GW (G₀W₀@PBE) predicts that ordered GaP₀.₂₅As₀.₇₅ [#38] has a calculated band gap of 1.5 eV. In the lab, GaP0.25As0.75 (alloy, F-43m) shows a band gap of 1.72 eV (film, photoluminescence).
GW (G₀W₀@PBE) gives ordered AlP₀.₅As₀.₅ [#156] a calculated band gap of 2.4 eV.
GW (G₀W₀@PBE) gives Ga2Al2P3As [Pm] a calculated band gap of 1.9 eV.
hybrid DFT (HSE06) predicts that a 2D form of ordered In₀.₅Ga₀.₅Se (strained -1.5% along both in-plane axes) has a calculated band gap of 2.6 eV.
revPBE+D3(BJ) gives AuBr [P42/ncm] (-0.75% uniaxial strain along [100]) a calculated band gap of 1.7 eV.
WC gives SnGe [Fmmm] a calculated band gap of 0.0 eV.
DFT (r2SCAN) gives Sn₂PbSi₅ [#35] (under biaxial strain of +1% in the (001) plane) a calculated band gap of 0.0 eV.
SCAN predicts that CuAu-ordered In₀.₅Ga₀.₅P [#115] has a calculated band gap of 1.3 eV. Experimentally, In0.5Ga0.5P (phase not stated) has a band gap of 1.86 eV (lattice-matched to GaAs; varies with ordering).
PBEsol0 predicts that tetragonal SiS2 [I-42d] (+1.5% biaxial strain in the (001) plane, other dimensions held) has a calculated band gap of 4.6 eV.
hybrid DFT (HSE06) predicts that NaCl (constrained to the AgCl lattice) has a calculated band gap of 7.0 eV. As measured, unstrained NaCl (Fm-3m) has a band gap of 8.9 eV.
PBE+D3(BJ) predicts that NbW₂MoSe₈ [#44] (pressurized to 1.5 GPa) has a calculated band gap of 0.0 eV.
PBE+D3 gives spinel CdIn₂O₄ [#227] a calculated band gap of 1.0 eV.
DFT (PBE) gives InB2P3 [R3] a calculated band gap of 0.5 eV.
DFT (r2SCAN) predicts that Sr2ZrSnO6 [P4/mmm] has a calculated band gap of 4.4 eV.
LAK gives MnSiN2 [Pna21] a calculated band gap of 2.8 eV. Experiment gives it a band gap of 3.5 eV (powder, diffuse reflectance).
DFT (PBEsol) predicts that ordered PbS₀.₂Te₀.₈ [#139] has a calculated band gap of 0.4 eV.
HSEsol predicts that BaSrZr₂O₆ [#38] has a calculated band gap of 4.7 eV.
r2SCAN+D3(BJ) gives zinc-blende CdTe [F-43m] a calculated band gap of 1.2 eV. When CdTe (F-43m) is measured, the band gap is 1.45 eV (cubic).
hybrid DFT (HSE06) predicts that TiAsCl [#156] (under biaxial strain of +3% in the (0001) plane) has a calculated band gap of 1.6 eV.
HSE06@PBE predicts that 2H-WS2 [P63/mmc] has a calculated band gap of 1.5 eV. Experiment gives it a band gap of 1.35 eV (indirect).
DFT (PBEsol) gives AgBiO₂ [#99] (pressurized to 4.5 GPa) a calculated band gap of 0.0 eV.
hybrid DFT (HSE06) predicts that Na₂AgBi₃S₆ [#12] ((001) in-plane biaxial strain of +1%, no out-of-plane cell relaxation) (remark: doubtful: the step to a band edge, which was taken from another method's bands, may not hold here) has a calculated band gap of 1.6 eV.
DFT (PBE) gives Ga2AlInSb4 [Pmm2] (+4.5% uniaxial strain along [010]) a calculated band gap of 0.0 eV.
PBE+D4 gives orthorhombic tridymite (SiO2) [C2221] (+3% uniaxial strain along [010]) a calculated band gap of 6.3 eV. When unstrained SiO2 (quartz, P3121) is measured, the band gap is 9.0 eV (approximate).
HSEsol predicts that Na₂NiF₆ [#225] has a calculated band gap of 3.9 eV.
GW (G₀W₀@PBE) predicts that LaYS3 [P3m1] (-0.5% uniaxial strain along [11-20]) has a calculated band gap of 3.1 eV. In experiments on unstrained LaYS3 (P21/m), the band gap is 2.0 eV (at an unstated temperature).
DFT (r2SCAN) gives Mn₃Ru₃In₂C₂ [#115] a calculated band gap of 0.0 eV.
DFT (PBEsol) gives Ag3Sb [Pm-3m] (at 5 GPa) a calculated band gap of 0.0 eV. Measurements on Ag3Sb (phase not stated) at ambient pressure find a band gap of 0 eV (metallic, no gap).
GW (G₀W₀@PBE) predicts that MgCdSn2O6 [R3] (+2% biaxial strain in the (0001) plane) has a calculated band gap of 2.6 eV.
RPBE predicts that PbTiO2S [P4/mmm] has a calculated band gap of 0.4 eV.
hybrid DFT (HSE06) gives zinc-blende SnC [F-43m] (at 8 GPa) a calculated band gap of 1.8 eV.
DFT (r2SCAN) predicts that B₂NP [#156] (under biaxial strain of -1% in the (11-20) plane) has a calculated band gap of 0.5 eV.